First-principles data

Mg3ZnO4 (Cmmm), -1% biaxial strain in the (001) plane; DFT-PBEsol; V/N 9.3 Å^3/atom
Rb2PbSnBr6 (P4/mmm, no. 123); DFT-PBE; hole effective mass (harmonic mean over directions) 0.110 m_0
alpha-SnO (P4/nmm), started as P4/nmm; DFT (LDA); bulk elastic modulus 46 GPa; vs experiment: bulk modulus 35 GPa (powder, energy-dispersive X-ray diffraction under pressure)
CuVTeSe (Pmm2, no. 25); TPSS; total magnetic moment per atom 0.50 Bohr magnetons per atom
HfRu2IrO8 (C2/m, no. 12); PET-OMat-S (machine-learned potential); arithmetic mean of the Voigt and Reuss shear moduli 89.60 GPa; polycrystalline Young's modulus (Hill) 238.0 GPa
CuAuSn8 (C222); MACE-MPA-0 (machine-learned potential) (remark: without LO-TO splitting); highest phonon wavenumber at q = 0 (without LO–TO splitting) 130 cm^-1
Hf2Pd (I4/mmm, no. 139), at the lattice parameters of Hf2Cu; RPBE; calculated band gap 0.00 eV
Ta4Ge3C (P-43m, no. 215); LAK (remark: doubtful: it includes the strain energy of another functional's geometry); formation energy from the elements 0.69 eV atom⁻¹
rock-salt GaN; PET-OMAD-S (machine-learned potential); V/N 9.4 Å^3/atom; vs experiment: GaN (P63mc): volume 11.52 Å³/atom (diffraction)
Sn6CO (P312, no. 149); DFT-PBE; formation energy from the elements 0.28 eV atom⁻¹
GeHf5N8 (Pm, no. 6); vdW-DF2 (remark: doubtful: it includes the strain energy of another functional's geometry); formation energy from the elements -1.54 eV atom⁻¹
WGeSi (I4mm, no. 107), -3.6% [110] uniaxial strain; DFT-PBE; lattice constant a 3.234 Å; lattice constant c 8.152 Å; D_calc 11.09 g/cm³; average nearest-neighbour interatomic distance 2.600 Å; smallest first-neighbour distance of germanium 2.636 Å; longest center-to-vertex distance in the Ge coordination polyhedron 2.721 Å
η-AuSn4 (Ccce); DFT-PBEsol; formation energy from the elements -0.13 eV atom⁻¹; vs experiment: AuSn4 (phase not stated): formation enthalpy -9.25 kcal/mol (298.15 K)
ordered InP0.8As0.2 (R3m, no. 160), +4.5% [0001]/[1-100] shear strain; DFT-r2SCAN; hole effective mass (harmonic mean over directions) 0.146 m_0; ΔE vs. the undeformed cell 4.568 meV/atom; shear stress 1.242 GPa
SrCaPbTiO6 (I-4, no. 82); DFT-PBEsol (remark: doubtful); hole effective mass (harmonic mean over directions) 8.442 m_0
CdSnO3 (C2/m); MACE-MPA-0 (machine-learned potential); arithmetic mean of the Voigt and Reuss shear moduli 25.56 GPa; polycrystalline Young's modulus (Hill) 70.37 GPa; ν (Hill average) 0.376; longitudinal acoustic velocity (polycrystalline average) 4.490 km s⁻¹; shear sound speed (polycrystalline) 1.998 km s⁻¹; Debye temperature (elastic) 275.4 K; vs experiment: CdSnO3 (perovskite structure, Pnma): longitudinal speed of sound 6.33 km/s (polycrystal), transverse speed of sound 3.38 km/s (polycrystal)
ErZnPb (F-43m, no. 216), (001) in-plane biaxial strain of +1.5%; DFT (LDA) (remark: not the ground state); average DOS within approximately ±0.2 eV of the Fermi level 5.425 states/eV per atom; mean Fermi velocity ⟨v_F⟩ 0.362 10⁵ m/s; spin polarisation of the electronic states near the Fermi level -95.69 %; maximum atom-resolved spin moment 2.291 μ_B
fluorite-type SiO2 (Fm-3m); rigid-ion Morse (force field); E − E(P6222) 1195 meV/atom
HfTiSe4 (P-4m2); DFT-PBE; V/N 22.8 Å^3/atom
CoPd5Ge2Si (Pm, no. 6); DFT-PBE; average DOS within approximately ±0.2 eV of the Fermi level 0.529 states/eV per atom; spin polarisation of the electronic states near the Fermi level -56.94 %; maximum atom-resolved spin moment 1.111 μ_B
ordered In0.5Ga0.5Bi (R-3m, no. 166); PET-MAD-S 1.6 (machine-learned potential); min. optical phonon freq. at Γ (imag. as negative) 38.29 cm^-1
YAlN2 (P4/mmm, no. 123); PET-OMat-S (machine-learned potential); bulk elastic modulus 176 GPa
rock-salt GaTe (Fm-3m, no. 225); PET-OMat-S (machine-learned potential) (remark: doubtful: it includes the strain energy of another functional's geometry); formation energy from the elements -0.19 eV atom⁻¹; vs experiment: GaTe (C2/m): formation enthalpy -0.40421 eV/atom (298 K, calorimetry)
YAlO3 (R-3c, no. 167), +3.38% [0001]/[1-100] shear strain; DFT-PBEsol; ΔE vs. the undeformed cell 4.176 meV/atom; shear stress 3.951 GPa
Mn3Pt3Ni2 (P4mm), on the lattice of Mn3Co3Ni2; PW91; average DOS within approximately ±0.2 eV of the Fermi level 0.902 states/eV per atom
Ag6STeI2 (C2), -2.25% uniaxial strain along [001], other dimensions held; DFT-PBE; calculated band gap 0.42 eV
hexagonal NiS, (0001) in-plane biaxial strain of +2.4%; AM05; average DOS within approximately ±0.2 eV of the Fermi level 0.725 states/eV per atom; mean Fermi velocity ⟨v_F⟩ 3.313 10⁵ m/s
B2 YZn (Pm-3m, no. 221); DFT-PBE; V/N 22.9 Å^3/atom; vs experiment: volume 22.90 Å³/atom (diffraction)
CaIn2SbP (P63mc); MACE-MPA-0 (machine-learned potential); bulk elastic modulus 41 GPa
2H-NbS2, at the lattice parameters of NbSe2; PBE+D3(BJ); average nearest-neighbour interatomic distance 2.502 Å; average distance from the S site to its 3 nearest neighbors 2.502 Å
Ba3ZrSn2O9 (Cmmm, no. 65), -2.25% biaxial strain in (001), no Poisson relaxation; DFT-PBE; average nearest-neighbour interatomic distance 2.225 Å; smallest first-neighbour distance of barium 2.876 Å; longest center-to-vertex distance in the Ba coordination polyhedron 2.953 Å
Cd2AsCl (P3m1, no. 156), +2.4% biaxial strain in (0001), no Poisson relaxation; DFT-PBE (remark: doubtful); ΔE vs. the undeformed cell 8.454 meV/atom